Formula & Space group & Case & Theory & Volume [Å³ per atom] & experiment \\
\hline
Sr$_{2}$InTaO$_{6}$ & I4/m, No. 87 & - & DFT (PBEsol) & 13 & volume = 13.68 Å³/atom (diffraction) \\
BaPbTi$_{2}$O$_{6}$ & Amm2, No. 38 & +1.5% biaxial strain in the (001) plane & PET-OMAD-S+D3(BJ) (machine-learned potential) & 12 & - \\